SrCaNi4Sn2 (space group P-6m2), neutral Ca vacancy, 32-atom cell; r2SCAN; largest shift of a host atom: 0.134 Å
intermetallic ZrTiFe$_{4}$Zn$_{40}$ (space group F$\bar{4}$3m, no. 216); SevenNet-0 (machine-learned potential); shear modulus (Hill average): 24.66 GPa; Young's modulus (Hill average): 68.18 GPa; highest zone-centre vibration of the computed cell: 280.8 cm⁻¹; energy of mixing from ZrFe2Zn20 and TiFe2Zn20 in the Fd-3m structure: -0.868 meV/atom; Poisson's ratio (Hill average): 0.383; longitudinal speed of sound in a polycrystal: 4.197 km/s
intermetallic Ti$_{2}$V$_{10}$Cr$_{3}$Mo (space group Pmmm, no. 47); HSE06; calculated band gap: 0.00 eV
Al13Ge2P10Sb5 (space group P1), middle pair; LDA (remark: doubtful: it includes the strain energy of another functional's geometry); interaction energy of the pair (negative for attraction): -0.287 eV
intermetallic Zr$_{5}$In (space group P$\bar{6}$2m, no. 189), Cd substituting for In, substituted fraction x = 1/6; r2SCAN; substitution energy: 0.76 eV
GdPd$_{2}$Si (gadolinium palladium silicide) (space group Pnma, no. 62), (100) surface plane, d$_{slab}$ = 3.7 Å; r2SCAN; net moment: 1.82 μB per atom
Ge$_{2}$SnTe$_{4}$ (space group P$\bar{1}$, no. 2), Bi substituting for Ge, substituted fraction x = 1/10; PET-OMat-S (machine-learned potential); substitution energy: -0.30 eV
intermetallic InSn(001) slab (space group Pmmn, no. 59), d$_{slab}$ = 20.1 Å; r2SCAN (remark: doubtful); work function: 4.17 eV
IrCoGa2 (space group P4/mmm), (110) surface, 6.3 Å film; r2SCAN+rVV10; net moment: 0.37 μB per atom
HfRhNiZn (space group I-4m2); PBEsol; elastic Debye temperature: 318.9 K
sodium bifluoride(001) slab (space group Pnnm, no. 58), d$_{slab}$ = 5.2 Å; HSE06; distance between the film's outermost nuclei: 3.390 Å; shortest distance between two atoms: 1.130 Å
La$_{2}$Pd$_{6}$P (lanthanum palladium phosphide), (0001) film, with a thickness of about 11 Å, orientation given in the ordered crystal's own axes; HSE06; calculated band gap: 0.00 eV
La2Ni4AuSb3 (space group P-4m2), Cd substituting for Au, 1 in 4; PBEsol; substitution energy: 0.26 eV
intermetallic Ru$_{2}$CuAl$_{6}$(100) slab (space group C2/m, no. 12), d$_{slab}$ = 12.5 Å; PBEsol; calculated band gap: 0.00 eV
La5Lu3Si8O28 (space group P1); SG4 (remark: doubtful); mean electron mass: 1.82 electron masses
intermetallic RuSn$_{2}$ (space group I4/mcm, no. 140), Pd substituting for Ru, substituted fraction x = 1/8; mBEEF; density of states within about 0.4 eV of the Fermi level: 0.548 states/eV per atom
La$_{2}$Pd$_{2}$Ge (lanthanum palladium germanide) (space group P4/mbm, no. 127); PBEsol (remark: without LO-TO splitting); top optical phonon: 170 cm⁻¹
Cd2ZnSeTe2 (space group I-4m2), (100) surface, 8.8 Å film; HSE06; mean distance to the nearest neighbour: 2.626 Å; distance between the film's outermost nuclei: 7.118 Å; shortest distance between two atoms: 2.597 Å
BaNb2O6 (space group Pbam); HSEsol; mean electron mass: 0.87 electron masses
hexagonal lanthanum bromide (space group P6$_{3}$/m, no. 176), O substituting for Br, doped with 8.33% oxygen; r2SCAN (remark: doubtful: the cells may differ in a second way, such as a distortion that only some of them made, so their differences needn't come from the stated change); calculated widest gap near the Fermi level: 2.491 eV; calculated gap between filled and empty levels: 1.153 eV [experiment: undoped LaBr3 (P63/m): band gap 5.9 eV]
TiSnTe$_{4}$ (titanium tin telluride) (space group I$\bar{4}$, no. 82), In substituting for Sn, substituted fraction x = 1/5; PBEsol; substitution energy: 0.08 eV
DyAgPb (space group P63mc), (11-20) surface, 4.8 Å film; PBEsol; work function: 4.04 eV
Ga$_{8}$Al$_{2}$N$_{4}$As$_{5}$P (space group Pm, no. 6); PBEsol; volume: 17.6 Å³ per atom
manganese(II) fluorosulfate (space group P$\bar{3}$, no. 147), neutral vacancy on the O sublattice, 33-atom simulation cell; optPBE-vdW; net spin moment of the cell: 15 μB; largest spin moment on one atom: 4.533 μB
NaAlF4 (space group P21/m), Ga substituting for Al, 1 in 4; SCAN0; calculated widest gap near the Fermi level: 9.560 eV; calculated gap between filled and empty levels: 9.560 eV
BeCN$_{2}$(100) slab (space group I$\bar{4}$m2, no. 119), d$_{slab}$ = 5.9 Å; r2SCAN+rVV10; ionization potential: 6.25 eV
Sc$_{2}$Co$_{2}$Si (scandium cobalt silicide) (space group Immm, no. 71), (100) surface plane, d$_{slab}$ = 3.8 Å; r2SCAN; density of states within about 0.2 eV of the Fermi level: 0.802 states/eV per atom
MgCdZn$_{2}$O$_{4}$ (magnesium cadmium zinc oxide) (space group P$\bar{4}$2m, no. 111), Al substituting for Mg, substituted fraction x = 1/4; HSE06 (remark: doubtful); substitution energy: -0.56 eV
intermetallic TaNbPd$_{4}$ (space group Cmmm, no. 65); WC; density of states within about 0.4 eV of the Fermi level: 0.610 states/eV per atom
K$_{2}$BaMo$_{2}$O$_{8}$ (potassium barium molybdenum oxide) (space group R$\bar{3}$m, no. 166), Nb substituting for Mo, substituted fraction x = 1/4; WC; net spin moment of the cell: 1 μB; largest spin moment on one atom: 0.282 μB
Y2CI2 (space group R-3m), neutral C vacancy, 35-atom cell; HSE06+D3(BJ); calculated widest gap near the Fermi level: 0.862 eV; calculated gap between filled and empty levels: 0.000 eV
Si7C (space group Pm); WC; density of states within about 0.4 eV of the Fermi level: 0.104 states/eV per atom